HSE06+D3(BJ) predicts that a sheet of SnGeSSe3 [Cm] (2 layers) has a calculated minimum vertical band gap of 0.955 eV.
HSE06+D3 predicts that an atomically thin sheet of monoclinic Ag<sub>2</sub>CdP<sub>2</sub>S<sub>6</sub> [C2/c] (2 layers) has a calculated band gap of 3.08 eV. In experiments on bulk Ag2CdP2S6 (C2/c), the band gap is 2.49 eV (298 K, diffuse reflectance).
MVS gives the tetragonal HfNbMn<sub>2</sub>(110) surface [P4/mmm] (6.5 Å film) a net magnetic moment μ of 0.89 μB per atom.
HSEsol predicts that a sheet of MnPt2Se6 [C2/m] (1 layer) has a calculated band gap of 0.81 eV.
PBEsol gives a v<sub>As</sub>[0] center in tetragonal UAsS [I4/mmm] (30-atom cell) a mean outward relaxation of the nearest neighbours around the defect of -0.063 Å and a displacement d<sub>max</sub> of the most displaced host atom of 0.171 Å.
HSE06 gives the tetragonal MgMnPd<sub>6</sub>(100) surface [I4mm] (5.8 Å film) (remark: doubtful: it includes the strain energy of another functional's geometry) a γ<sub>surf</sub> of 1.45 J m-2.
PBEsol gives a Sb<sub>i</sub>[0] center in monoclinic ordered In<sub>0.75</sub>Ga<sub>0.25</sub>Sb [C2] (24-atom cell, from the pure elements) (remark: doubtful: a label or description may not fit the structure that was computed) a defect formation energy of 1.10 eV.
r²SCAN+rVV10 gives the (10-10) surface of CdCo2F6 [P-31m] (13.4 Å film) a largest single-site spin moment (m<sub>max</sub>) of 2.699 μB.
PBEsol gives a Cd<sub>Al</sub> center in monoclinic BiAlB<sub>2</sub>O<sub>6</sub> [C2] (1 in 4) a lattice parameter a of 7.099 Å, a cell parameter along the b axis of 6.117 Å, a lattice parameter c of 7.091 Å, a mean dopant–neighbour distance over the 4 closest atoms of 2.077 Å and a lattice volume change on a per-atom basis of 3.416 %.
r²SCAN predicts that the (010) surface of Hf4NbC2N3 [Cm] (4.5 Å film) has a work function of 2.49 eV.
PET-OMAD-S (machine-learned potential) gives monoclinic ordered CuInSi<sub>0.5</sub>Ge<sub>0.5</sub>Se<sub>4</sub> [C2] a bulk modulus of 35 GPa.
HSE03 gives Nb3Rh [Pm-3n] a mean density of states in a window of roughly ±0.4 eV centred on E<sub>F</sub> of 0.634 states/eV per atom.